Within DFT-PBEsol, Nd4InSbS9 in P43212 is found to have a formation energy from the elements of -1.57 eV per atom.
CrS in C2/c was studied in hybrid DFT (HSE06), where its site-resolved spin magnetic moment of Cr equals 3.41 Bohr magnetons. In the lab, CrS (C2/c) shows an ordered moment of 3.4 μB (for Cr, 77 K).
hexagonal B2Ta was studied in AM05, where its formation energy from the elements equals -0.74 eV per atom. In the lab, B2Ta (P6/mmm) shows a formation enthalpy of -209.2 kJ/mol, or -0.7227 eV/atom (hexagonal, 298 K).
Within vdW-DF3-opt2, CsCdAuS2 in Cmme is found to have a formation energy from the elements of -0.78 eV per atom.
Within r2SCAN+rVV10, Cu is found to have a C33 of 212 GPa, a C44 of 96.7 GPa and a C66 of 96.7 GPa. Experimentally, it has a C44 of 75.4 GPa (single crystal, 298 K, adiabatic) and a C66 of 75.2 GPa (single crystal).
cubic F2Sr in Fm-3m, no. 225 (geometry: r2SCAN) was studied in r2SCAN with independent particles and r2SCAN's gap, at 589 nm, where its RI equals 1.50 and its birefringence equals 0.000. In experiments on it, the refractive index is 1.438 (at 538 nm).
Within hybrid DFT (HSE06), Ge2Sr in P-3m1, no. 164 is found to have an atomic volume of 25.5 Å^3/atom. When it is measured, the volume is 25.11 Å³/atom (diffraction).
Within r2SCAN0, NaCl-type SeYb is found to have a bulk modulus B of 53 GPa. Measurements on it find a bulk modulus of 61 GPa (powder, high-pressure X-ray diffraction).
Mn3O4 in I41/amd, no. 141 was studied in vdW-DF2, where its site-resolved spin magnetic moment of Mn equals 3.79 Bohr magnetons. As measured, it has an ordered moment of 3.25 μB (hausmannite, for Mn, 4.7 K, octahedral B' site).
Ge was studied in r2SCAN+D4, where its C33 equals 129 GPa, its C44 equals 68.2 GPa and its C66 equals 68.2 GPa. When it is measured, the C44 is 67.1 GPa (at room temperature, by ultrasonic waves, on a single crystal).
CeCu2Si2 in I4/mmm, no. 139 was studied in r2SCAN0, where its atomic volume equals 16.6 Å^3/atom. In experiments on it, the volume is 16.59 Å³/atom (198 K, diffraction).
Nd10OSe14 in I41/acd, no. 142 was studied in HSE06+D3, where its lattice parameter a equals 15.424 Å and its cell parameter along the c axis equals 20.401 Å. Experimentally, Nd10OSe14 (I41/acd) has a = 15.598, c = 20.629 Å (293 K, diffraction).